## tetragonal LiInO2, +2.4% biaxial strain in the (001) plane, other dimensions held
DFT-PBEsol results
remark: doubtful
directionally averaged hole effective mass (harmonic mean): 1.721 m_e

## alpha-Fe2O3
LDA+U results
magnetic moment per atom: 0.00 μB per atom
experimental value: saturation moment per atom = 0.002 μB (α (hematite), in a saturating field, along perpendicular to [111], weak ferromagnetic moment of canted antiferromagnet)

## VF2 (space group P42/mnm)
r2SCAN0 results
maximum local spin moment: 2.738 Bohr magnetons

## monoclinic Fe2CoNiB4 (space group Pm)
DFT-PBE results
DOS within ~0.2 eV of EF: 0.464 states/eV per atom
degree of spin polarisation around EF: -57.03 %
maximum local spin moment: 0.908 Bohr magnetons

## rhombohedral MoSeTe (space group R3m)
SevenNet-0+D3(BJ) (machine-learned potential) results
E_f: -0.51 eV/atom

## trigonal Hg6S5Te (space group P3m1)
DFT-PBEsol results
calculated band-gap energy: 0.00 eV

## CaCoO2 (space group P4/mmm), +1.6% uniaxial strain along [100], other dimensions held
SevenNet-l3i5 (machine-learned potential) results
elastic strain energy: 1.415 meV per atom
longitudinal stress in uniaxial tension (+) or compression (−): 2.294 GPa

## rhombohedral Cr4S3Se3 (space group R3), +0.8% uniaxial strain along [0001]
DFT-PBE results
maximum local spin moment: 3.172 Bohr magnetons

## Bi2Se3 (space group Pnma), -1.5% biaxial strain in the (010) plane
PBE+D3(BJ) results
me*: 0.31 m_e
experimental value: unstrained Bi2Se3 (R-3m): electron mass = 0.155 m_e

## hexagonal TaNbTiN3 (space group P-62m)
PET-OMat-S (machine-learned potential) results
G_Hill: 156.4 GPa
Young's modulus E in the Hill approximation: 392.1 GPa
max. Γ phonon freq. (computed cell): 677.1 1/cm
energy relative to the P-6 ordering: -5.563 meV per atom

## orthorhombic LiTaO3 (space group Cmcm)
DFT-PBEsol results
atomic volume: 14.0 Å3/atom
experimental value: LiTaO3 (R3c): volume = 10.57 Å³/atom (293 K, diffraction)

## orthorhombic HfO2 (space group Pca2_1), +2% uniaxial strain along [100], other dimensions held
DFT-PBEsol results
me*: 1.68 m_e